r²SCAN+rVV10 predicts that Ba2CuO2F in R-3m, no. 166 has a volume of 21.0 Å³/atom. rev-vdW-DF2 gives ZrNiCuAl in F-43m, no. 216 (-0.75% biaxial strain in the (001) plane) a volume of 14.5 Å³/atom. r²SCAN gives fluorite-type strontium chloride in Fm-3m, no. 225 an energy of formation of -2.84 eV/atom. In the lab, it shows a formation enthalpy of -2.862 eV/atom (298 K). GW (G0W0@r²SCAN) gives Sc2InAlN4 in P2/m (+3.6% uniaxial strain along [100], other dimensions held) a calculated smallest direct gap of 2.720 eV. PBE0 predicts that GaPO4 in C2221 has a volume of 14.8 Å³/atom. In experiments on it, the volume is 13.89 Å³/atom (diffraction). PET-MAD-S 1.6 (machine-learned potential) gives HfTi2Ga in Pmmm a shear modulus (Hill average) of 46.07 GPa, a Young's modulus (Hill average) of 120.3 GPa, a Poisson's ratio (Hill average) of 0.305, a longitudinal speed of sound in a polycrystal of 4.520 km/s, a transverse speed of sound in a polycrystal of 2.392 km/s and an elastic Debye temperature of 305.3 K. BEEF-vdW predicts that Na2MoOF5 in I4mm, no. 107 has a lowest optical phonon at the zone centre (negative if imaginary) of -106.1 cm⁻¹. r²SCAN+D3(BJ)-ATM predicts that RbCdAsF6 in P312, no. 149 has a mean electronic relative permittivity of 2.261, a long-wavelength refractive index (mean over directions) of 1.504 and a birefringence (extraordinary less ordinary index) of -0.114.